Computed values

Compound & Symmetry & System & Theory & Remark & Result & expt. \\
\hline
lanthanum manganese silicide (La$_2$MnSi$_2$) & Pbam, #55 & - & DFT (PBE) & - & a-axis lattice constant 6.867 Å; unit-cell parameter b 15.10 Å; lattice constant c 4.534 Å & - \\
NbTaCN & Pm, #6 & +1.5% uniaxial strain along [100] & DFT (r2SCAN) & - & a-axis lattice constant 5.791 Å; unit-cell parameter b 3.249 Å; lattice constant c 5.812 Å; D$_{calc}$ 9.107 g/cm³; mean nearest-neighbor separation 2.033 Å; shortest bond length from N to its first coordination sphere 2.019 Å & - \\
GaIn$_3$Te$_2$Se$_2$ & P3m1, #156 & -0.5% biaxial strain in the (0001) plane & PBE+D3(BJ) & - & a-axis lattice constant 4.093 Å; lattice constant c 17.00 Å; D$_{calc}$ 5.570 g/cm³; mean nearest-neighbor separation 2.696 Å; shortest bond length from Ga to its first coordination sphere 2.624 Å; longest Ga bond length in the first coordination shell 2.685 Å & - \\
rutile TaO$_2$ & P4$_2$/mnm, #136 & +0.5% biaxial strain in the (001) plane & DFT (r2SCAN) & - & a-axis lattice constant 4.999 Å; lattice constant c 2.841 Å; D$_{calc}$ 9.961 g/cm³; mean nearest-neighbor separation 2.009 Å; shortest bond length from O to its first coordination sphere 2.009 Å; longest O bond length in the first coordination shell 2.085 Å & unstrained TaO2 (tetragonal, P42/mnm): a = 4.709, c = 3.065 Å, density 10 g/cm³ (298 K) \\
LaLuSc2O6 & P-3m1 & -0.5% biaxial strain in the (0001) plane & DFT (r2SCAN) & - & a-axis lattice constant 3.622 Å; lattice constant c 12.39 Å; D$_{calc}$ 5.897 g/cm³; mean nearest-neighbor separation 2.115 Å; shortest bond length from Sc to its first coordination sphere 2.036 Å; longest Sc bond length in the first coordination shell 2.091 Å & - \\
ruthenium cobalt nickel silicide (RuCoNi$_2$Si$_8$) & Cm, #8 & - & DFT (PBE) & - & a-axis lattice constant 12.89 Å; unit-cell parameter b 3.833 Å; lattice constant c 6.719 Å; D$_{calc}$ 5.100 g/cm³; mean nearest-neighbor separation 2.337 Å; lattice angle β of the conventional cell 99.87 degrees & - \\
Ga$_3$InSe$_3$S & P3m1, #156 & - & PBE+D3(BJ) & - & a-axis lattice constant 3.794 Å; lattice constant c 16.04 Å; D$_{calc}$ 4.925 g/cm³; mean nearest-neighbor separation 2.481 Å; shortest bond length from Ga to its first coordination sphere 2.445 Å; longest Ga bond length in the first coordination shell 2.624 Å & - \\
Mn3RuGe4 & R3 & at 4 GPa & DFT (PBE) & - & a-axis lattice constant 6.746 Å; lattice constant c 8.256 Å; D$_{calc}$ 8.518 g/cm³; mean nearest-neighbor separation 2.434 Å & - \\
Fe$_2$Ti$_2$Ba$_2$As$_4$O & I4/mmm, #139 & +3.6% biaxial strain in the (001) plane & DFT (PBE) & doubtful & a-axis lattice constant 4.179 Å; lattice constant c 26.00 Å; D$_{calc}$ 5.835 g/cm³; mean nearest-neighbor separation 2.549 Å; shortest bond length from O to its first coordination sphere 2.090 Å; longest O bond length in the first coordination shell 2.090 Å & unstrained Fe2Ti2Ba2As4O (I4/mmm): a = 4.028, c = 27.344 Å (298 K, diffraction) \\
Ru$_2$Ta$_4$C$_3$N$_3$ & P$\bar{6}$2m, #189 & - & DFT (PBEsol) & - & a-axis lattice constant 5.068 Å; lattice constant c 5.678 Å; D$_{calc}$ 13.20 g/cm³; mean nearest-neighbor separation 2.187 Å; shortest bond length from N to its first coordination sphere 2.175 Å; longest N bond length in the first coordination shell 2.286 Å & - \\
Si$_3$C$_2$ & Imm2, #44 & at 10 GPa & DFT (PBE) & - & a-axis lattice constant 2.782 Å; unit-cell parameter b 2.811 Å; lattice constant c 28.97 Å; D$_{calc}$ 3.174 g/cm³; mean nearest-neighbor separation 1.939 Å; shortest bond length from Si to its first coordination sphere 1.803 Å & - \\
CuAuZn2Ge2 & R3m & - & DFT (PBEsol) & - & a-axis lattice constant 4.136 Å; lattice constant c 20.64 Å; D$_{calc}$ 8.742 g/cm³; mean nearest-neighbor separation 2.481 Å; shortest bond length from Ge to its first coordination sphere 2.422 Å; longest Ge bond length in the first coordination shell 3.130 Å & - \\
In2Ga3Sb5 & R3m & -1% biaxial strain in the (0001) plane & DFT (PBE) & - & a-axis lattice constant 4.472 Å; lattice constant c 55.66 Å; D$_{calc}$ 5.413 g/cm³; mean nearest-neighbor separation 2.719 Å; shortest bond length from Ga to its first coordination sphere 2.687 Å; longest Ga bond length in the first coordination shell 2.723 Å & - \\
ordered Zr$_{0.5}$Ti$_{0.5}$Si & Pmn2$_1$, #31 & -1.5% uniaxial strain along [010] & DFT (r2SCAN) & - & a-axis lattice constant 3.736 Å; unit-cell parameter b 6.653 Å; lattice constant c 5.185 Å; D$_{calc}$ 5.031 g/cm³; mean nearest-neighbor separation 2.535 Å; shortest bond length from Ti to its first coordination sphere 2.575 Å & - \\
cubic RuO$_4$ & - & at 2 GPa & r2SCAN+D3(BJ) & - & a-axis lattice constant 8.100 Å; D$_{calc}$ 4.126 g/cm³; mean nearest-neighbor separation 1.687 Å; shortest bond length from O to its first coordination sphere 1.687 Å; longest O bond length in the first coordination shell 1.687 Å; volumetric strain -8.523 % & RuO4 (monoclinic, C2/c) at ambient pressure: density 3.29 g/cm³ (relative density) \\
platinum arsenide (PtAs$_2$) & Pa$\bar{3}$, #205 & - & DFT (PBE) & - & a-axis lattice constant 6.059 Å; D$_{calc}$ 10.30 g/cm³; mean nearest-neighbor separation 2.476 Å & a = 5.97 Å (cP12), density 10.6 g/cm³ (sperrylite, natural mineral) \\
GaAl4PAs4 & R3m & -1% biaxial strain in the (0001) plane & DFT (PBE) & - & a-axis lattice constant 3.981 Å; lattice constant c 49.47 Å; D$_{calc}$ 3.729 g/cm³; mean nearest-neighbor separation 2.438 Å; shortest bond length from As to its first coordination sphere 2.452 Å; longest As bond length in the first coordination shell 2.480 Å & - \\
sodium lithium manganese fluoride (NaLi$_3$Mn$_2$F$_{12}$) & P$\bar{3}$, #147 & - & PBE+U & - & a-axis lattice constant 5.082 Å; lattice constant c 9.448 Å & - \\
barium iron tantalum oxide (Ba$_2$FeTaO$_6$) & P4/mmm, #123 & - & DFT (r2SCAN) & not the ground state & a-axis lattice constant 4.025 Å; lattice constant c 8.320 Å; D$_{calc}$ 7.483 g/cm³; mean nearest-neighbor separation 2.148 Å; shortest bond length from Ta to its first coordination sphere 1.964 Å; longest Ta bond length in the first coordination shell 2.013 Å & - \\
titanium iron hafnium germanide (Ti$_2$Fe$_2$Hf$_2$Ge$_5$) & Ibam, #72 & - & DFT (PBE) & - & a-axis lattice constant 8.058 Å; unit-cell parameter b 16.58 Å; lattice constant c 5.176 Å & - \\
α-AuO$_2$F$_6$ & - & at 1.5 GPa & r2SCAN+D3(BJ) & - & a-axis lattice constant 4.655 Å; unit-cell parameter b 4.852 Å; lattice constant c 4.969 Å; D$_{calc}$ 5.322 g/cm³; mean nearest-neighbor separation 1.749 Å; shortest bond length from O to its first coordination sphere 1.164 Å & AuO2F6 (P-1): a = 4.933, b = 4.973, c = 5.006 Å (diffraction, on the paper's own axes) \\
intermetallic FeCoNi$_2$ & Pmm2, #25 & -0.5% uniaxial strain along [001] & DFT (PBE) & - & a-axis lattice constant 2.501 Å; unit-cell parameter b 3.530 Å; lattice constant c 5.051 Å; D$_{calc}$ 8.646 g/cm³; mean nearest-neighbor separation 2.481 Å; shortest bond length from Ni to its first coordination sphere 2.474 Å & - \\
Al3GaS6 & R3 & - & DFT (PBE) & - & a-axis lattice constant 6.110 Å; lattice constant c 16.55 Å; D$_{calc}$ 3.194 g/cm³; mean nearest-neighbor separation 2.396 Å; shortest bond length from S to its first coordination sphere 2.388 Å; longest S bond length in the first coordination shell 2.578 Å & - \\
tetragonal SrC2 & I4/mmm & - & DFT (PBE) & - & a-axis lattice constant 4.128 Å; lattice constant c 6.813 Å; D$_{calc}$ 3.194 g/cm³; mean nearest-neighbor separation 1.767 Å & a = 4.11, c = 6.68 Å (tetragonal), density 3.19 g/cm³ (pycnometry) \\